DFT results

hybrid DFT (HSE06) predicts that Mg2Zn2SSe3 (space group P3m1) (-2% [11-20] uniaxial strain) has a calculated band gap of 2.63 eV. PET-MAD-S 1.6 (machine-learned potential) gives Cd3Sb2 (space group P-3m1) a modulus of rigidity (Hill average) of 8.61 GPa, a Hill Young's modulus EH of 24.27 GPa, a C11 of 63.81 GPa, a C12 of 44.70 GPa, a C13 of 26.60 GPa and a C33 of 79.35 GPa. hybrid DFT (HSE06) predicts that Hg2Be4S3Se3 (space group P3m1) has a ρ_calc of 5.550 g/cm³, a mean distance to the closest neighbouring atom of 2.195 Å, an a-axis length of 3.754 Å, a c-axis length of 18.89 Å and a Be-site bond length averaged over the 4 nearest neighbours of 2.233 Å. r2SCAN+rVV10 gives NiZnGe (space group P4/nmm) (remark: doubtful: it includes the strain energy of another functional's geometry) a ΔEf of -0.18 eV per atom. DFT-PBEsol predicts that CaIrGaSi (space group R3m) has a C13 of 53.13 GPa, a C33 of 95.39 GPa, a C44 of 43.89 GPa, a Drude plasma energy ħω_p averaged over directions of 5.341 eV, an ab-plane unscreened plasma frequency of 5.812 eV and a c-axis unscreened plasma energy of 4.246 eV. PET-MAD-S 1.6 (machine-learned potential) predicts that Pb5SnS6 (space group P-3m1) has a mean atomic volume of 26.5 A^3/atom. DFT-PBEsol gives Au2InAlS2Se2 (space group P1) (remark: doubtful) a hole effective mass mh* harmonically averaged over directions of 1.065 m_0. DFT (LDA) predicts that V3W5 (space group Im-3m) (lattice parameters set to Ta3W5 values) has a DOS within ~0.2 eV of EF of 0.627 states/eV per atom. DFT (r2SCAN) gives MgZn6Se7 (space group R3m) a ρ_calc of 4.953 g/cm³, a mean distance to the closest neighbouring atom of 2.458 Å, an a-axis length of 4.031 Å, a c-axis length of 69.28 Å and a Se-site bond length averaged over the 4 nearest neighbours of 2.471 Å. PET-OMat-S (machine-learned potential) gives RhAu (space group I41/amd) (lattice parameters set to RhPt values) a lowest zone-centre optic mode frequency (negative when imaginary) of 140.1 cm^-1. In experiments on Ba (Im-3m), the volume is 63.44 Å³/atom (300 K, diffraction). HSEsol gives Ba (space group Im-3m) a mean atomic volume of 62.8 A^3/atom. DFT (r2SCAN) predicts that Hf2GeAs3 (space group P-4m2) has an a-axis length of 3.697 Å, a c-axis length of 8.174 Å, a ρ_calc of 9.729 g/cm³, a mean distance to the closest neighbouring atom of 2.719 Å and an average bond length from Ge to its 8 closest atoms of 2.741 Å. r2SCAN+rVV10 gives TaNbO2Br4I2 (space group Cm) a calculated band gap of 1.16 eV. SevenNet-0 (machine-learned potential) predicts that PdCo2Sn4 (space group R-3m) has a mean atomic volume of 19.4 A^3/atom. hybrid DFT (HSE06) gives GeHfN2O (space group Cm) a calculated direct gap Eg,dir of 3.619 eV. optB88-vdW predicts that Ta3Si2 (space group P4/mbm) has a mean atomic volume of 15.9 A^3/atom. PET-OMat-S (machine-learned potential) predicts that RuCuAl2 (space group Fm-3m) (remark: without LO-TO splitting) has a highest Γ-point phonon frequency of 310 cm^-1. PET-OMat-S (machine-learned potential) predicts that Y4SiSeS2 (space group P2/m) has a modulus of rigidity (Hill average) of 45.90 GPa, a Hill Young's modulus EH of 114.7 GPa, a Poisson's ratio (Voigt–Reuss–Hill average) of 0.250, a longitudinal wave velocity of the polycrystalline aggregate of 5.371 km s⁻¹, a polycrystalline transverse sound velocity of 3.102 km s⁻¹ and a Debye temperature from elastic wave velocities of 360.9 K. PET-OMAD-S+D3(BJ) (machine-learned potential) predicts that BeTe (space group F-43m) ((111) plane strained biaxially by +1.5%) has a total energy per atom referenced to zero strain of 4.223 meV/atom and a half-trace of the in-plane stress tensor (compression negative) of 2.087 GPa. DFT (r2SCAN) gives MgRhCuGa (space group F-43m) (on the lattice of MgRhPdGa) a DOS within ~0.2 eV of EF of 0.432 states/eV per atom, an average Fermi velocity of 7.468 10⁵ m/s, a Drude plasma energy ħω_p averaged over directions of 7.087 eV and a (ρλ)_avg over directions of 8.213 10⁻¹⁶ Ω m². PET-OMat-S (machine-learned potential) predicts that SnSi4Ge2C (space group Cm) (-4.5% biaxial strain in the (001) plane) has a mean atomic volume of 18.6 A^3/atom. hybrid DFT (HSE06) predicts that Ba2SrIn2P4 (space group C2/m) has a ρ_calc of 4.683 g/cm³, a mean distance to the closest neighbouring atom of 2.763 Å, an a-axis length of 16.42 Å, a cell parameter along the b axis of 4.233 Å, a c-axis length of 7.745 Å and a lattice parameter β (conventional cell) of 109.4 deg. DFT (r2SCAN) gives MgPtPd2 (space group P4/mmm) a ΔEf of -0.52 eV per atom. DFT-PBEsol gives Sr2PdAgN (space group P4/mmm) (remark: without LO-TO splitting) a highest Γ-point phonon frequency of 683 cm^-1. hybrid DFT (HSE06) predicts that MgCa3O4 (space group P-43m) has a mean atomic volume of 16.1 A^3/atom. DFT-PBEsol predicts that BaNi2P2 (space group I4/mmm) ((001) plane strained biaxially by +2.4%) has a DOS within ~0.2 eV of EF of 0.710 states/eV per atom, a total energy per atom referenced to zero strain of 5.983 meV/atom and a half-trace of the in-plane stress tensor (compression negative) of 2.556 GPa. DFT-PBEsol gives ZrCo5 (space group F-43m) a calculated band gap of 0.00 eV. DFT (r2SCAN) predicts that Al3PBi2 (space group P3m1) has a ΔEf of -0.13 eV per atom. DFT-PBEsol gives Ta2CoNi3 (space group R-3m) a compression modulus of 257 GPa. rVV10 gives HfSSe (space group P3m1) ((0001) plane strained biaxially by -0.8%) a lowest zone-centre optic mode frequency (negative when imaginary) of 18.75 cm^-1. TM predicts that Zr2VAl3 (space group R-3m) (+1.2% [0001] uniaxial strain) has a calculated band gap of 0.00 eV. DFT-PBEsol predicts that Li3TeH (space group Pm-3m) has a mean atomic volume of 14.3 A^3/atom.